Within HISS, neutral Va_La (12-fold site) in In3Zn2La2 in No. 11 (cell size N_atoms = 28) is found to have a density of states N(E) averaged over approximately EF ± 0.4 eV of 0.431 states/eV per atom.

Cd_Ag in chalcopyrite GaAgSe2 in No. 122 (1 of 10 replaced) was studied in r²SCAN, where its theoretical width of the largest electronic gap close to EF equals 0.702 eV and its theoretical energy gap between occupied and unoccupied states equals 0.000 eV. Experimentally, undoped GaAgSe2 (I-42d) has a band gap of 1.83 eV.

Within r²SCAN, neutral Va_H (site 1 of 2) in H3CuZnO3Cl in No. 11 (36-site supercell, all Δμ = 0 relative to the elemental phases) is found to have a formation enthalpy of 2.07 eV.

AlY3N4 in No. 221 was studied in PET-OMat-S (machine-learned potential) (remark: doubtful: the cell and its end members may not have kept one structure), where its mixing energy relative to YN and AlN in the Fm-3m structure equals 284.1 meV/atom.

Ni_Ge (6-fold site) in CaGe2O5 in No. 55 (1 of 8 replaced) was studied in HSE, where its theoretical width of the largest electronic gap close to EF equals 3.004 eV and its theoretical energy gap between occupied and unoccupied states equals 3.004 eV.

The (001) surface plane of Mo2Sc2C3 in No. 12 (15.5-Å-thick slab) was studied in GGA-PBEsol, where its theoretical band-gap energy equals 0.00 eV.

Within BEEF-vdW, a film, in (010) orientation, of Y3Si (about 14 Å thick, with scandium in place of the outermost yttrium) is found to have a work function φ of 3.21 eV.

Within rev-vdW-DF2, Sb_Se (next to 3 Cd and 1 Mg) in ZnCd6MgSe8 in No. 111 (1 of 16 replaced) (remark: doubtful) is found to have a net spin magnetic moment per cell of 0.335 μB and a maximum local spin moment of 0.078 μB.